Formula  Symmetry  System  Method  Remark  Result  measured
Mg2Ni3B  R-3m  neutral Mg-on-Ni antisite, 24-atom cell  r2SCAN+rVV10  -  density of states within about 0.4 eV of the Fermi energy 0.416 states/eV per atom  -
ordered GeS0.125Se0.875  No. 6  Br_Se (site 3 of 5), site fraction 1/14  vdW-DF3-opt2  -  energy of substitution 0.28 eV  -
Pb3S2Se  No. 11  -  PET-MAD-S 1.6 (machine-learned potential)  -  average volume per atom 27.7 A^3/atom  -
SnGe4S2Te3  No. 8  Va_Te^{×} (site 3 of 3), pure-element reservoirs, 30-atom supercell  HSE06  doubtful: it includes the strain energy of another functional's geometry  defect formation enthalpy ΔHf 1.92 eV  -
Hf18BiSi11  No. 38  -  r2SCAN+SOC  -  density of states within about 0.4 eV of the Fermi energy 0.590 states/eV per atom  -
In3Ga4Sb7  No. 1  Sb_i^{×}, 28-atom supercell  PBEsol  -  calculated E_gap (HOMO-LUMO) 0.000 eV  -
GaSb (gallium antimonide)  -  Mn_Ga, site fraction 1/16  MS0  -  largest on-site spin moment 4.073 Bohr magnetons  -
Hf4Ta2Al3C3  No. 15  Va_C^{×} (site 1 of 2), 24-atom supercell  r2SCAN  -  mean radial displacement of the defect's first coordination shell (positive outward) 0.054 Å; maximum displacement of a host atom from its unrelaxed position 0.151 Å  -
TiCo6P4  P-6m2  Cl substituting for P (6-fold site), 1 in 12  r2SCAN  -  density of states within about 0.4 eV of the Fermi energy 0.811 states/eV per atom  -
Cs2Mn3Te4  No. 72  Va_Cs^{×}, pure-element reservoirs, 36-atom supercell  optPBE-vdW  not the ground state; doubtful: it includes the strain energy of another functional's geometry  defect formation enthalpy ΔHf 2.46 eV  -
Zr2PdNiCu2Ga2  P-4m2  -  r2SCAN+rVV10  -  density of states within about 0.4 eV of the Fermi energy 0.388 states/eV per atom  -
MnS2  -  neutral S vacancy in a sheet, 36-atom cell, Mn-rich  PBEsol  -  defect formation enthalpy ΔHf 0.72 eV  -
9R-barium ruthenate  No. 166  Pb_Ru (site 2 of 2), site fraction 1/6  r2SCAN  -  energy of substitution 1.96 eV  -
CsRbHgF6  No. 156  H_i^{×}, 27-atom supercell  PBEsol  doubtful: the cells may differ in a second way, such as a distortion that only some of them made, so their differences needn't come from the stated change  density of states within about 0.4 eV of the Fermi energy 0.513 states/eV per atom  -
Rb2K2BeAs2  -  (11-20) film, about 8 Å thick (on the ordered crystal's own axes), with Fe for the outermost Be  PBEsol  -  magnetic moment 0.38 μB per atom  -
SrMg4Ge3  No. 123  K_Sr, site fraction 1/4  PBEsol  -  energy of substitution 1.18 eV  -
Al2CS  No. 115  -  SG4  -  calculated largest energy gap near the Fermi level 0.222 eV; calculated E_gap (HOMO-LUMO) 0.222 eV  -
Fe2IrAl3  No. 123  (110) facet, film 8.2 angstroms in thickness  PBEsol  -  calculated band gap 0.00 eV  -
ZnGeO3  Pnma  Pd substituting for Ge, 1 in 8  PBEsol  -  energy of substitution 4.02 eV  -
CoAsS (cobalt sulfarsenide)  No. 198  -  PBEsol  -  average volume per atom 13.9 A^3/atom  CoAsS (Pca21): volume 14.51 Å³/atom (diffraction)
Cs2Li2CdHgSe4  No. 21  -  HSE06  -  average volume per atom 29.1 A^3/atom  -
Mg6GaSn  No. 123  Ga_Mg^{×} (next to 8 Mg and 4 Sn), pure-element reservoirs, 32-atom supercell  PET-OMat-S (machine-learned potential)  -  defect formation enthalpy ΔHf -0.01 eV  -
CaScS2  R-3m  -  rev-vdW-DF2  -  density of states within about 0.4 eV of the Fermi energy 0.428 states/eV per atom  -
MnRhNiGa  No. 216  (110) facet, film 4.2 angstroms in thickness  PBEsol+SOC  -  density of states within about 0.2 eV of the Fermi energy 0.538 states/eV per atom; largest on-site spin moment 3.855 Bohr magnetons; magnitude of the largest atomic orbital magnetic moment 0.019 Bohr magnetons  -